First-principles data

Sn5Ge2Si3 (space group Imm2), -1.6% biaxial strain in the (100) plane by DFT-r2SCAN → D(E) averaged from about 0.2 eV below to about 0.2 eV above EF 0.085 states/eV per atom, ΔE vs. the undeformed cell 5.010 meV per atom, avg. in-plane stress (+ = tension) -1.827 GPa
MgTi2O4 (space group Fd-3m), +2% uniaxial strain along [001], other dimensions held by PET-MAD-S 1.6 (machine-learned potential) → minimum optical phonon frequency ω_min at the Γ point (imaginary modes negative) 122.5 cm-1
orthorhombic NiAlGa (space group Amm2) by DFT-r2SCAN → calculated band-gap energy 0.0 eV
Sc2YN3 (space group P21/m) by WC → calculated band-gap energy 0.0 eV
rhombohedral Sc2O3 (space group R-3) by DFT (LDA) → average volume per atom 12 Å^3/atom; vs measured: Sc2O3 (Ia-3): volume = 11.96 Å³/atom (diffraction)
Ag2HgSiS2Se2 (space group Fmm2) by DFT-PBEsol → shear modulus (VRH average) 16.28 GPa, VRH Young's modulus 44.86 GPa, νH 0.378, longitudinal wave speed cL in a polycrystal 3.743 km/s, vt (polycrystal) 1.658 km/s, θD from elastic constants 194.9 K
tetragonal Fe3Si (space group I4/mmm) by MACE-MPA-0 (machine-learned potential) → maximum zone-centre vibrational frequency of the computational cell 311.4 cm-1
Li5CuO4 (space group C2/m), -1.5% biaxial strain in the (100) plane, other dimensions held by DFT-HSE06 → minimum optical phonon frequency ω_min at the Γ point (imaginary modes negative) 263.1 cm-1
monoclinic Li4AgAu3S4 (space group C2/m) by rev-vdW-DF2 (remark: doubtful: it includes the strain energy of another functional's geometry) → formation energy referenced to the Cmme phases of LiAgS and LiAuS -3.126 meV per atom
trigonal TiSTe (space group P-3m1), (0001)-plane biaxial strain: -3% by r2SCAN+rVV10 → average volume per atom 22 Å^3/atom
monoclinic Au2CdGeSe2Te2 (space group C2) by DFT-HSE06 (remark: doubtful: it includes the strain energy of another functional's geometry) → ΔHf -0.2 eV atom⁻¹
monoclinic Pd2InF8 (space group C2/m), ε_[010] = -0.5%, uniaxial by DFT-PBEsol (remark: without LO-TO splitting) → top zone-centre optical mode 585 cm-1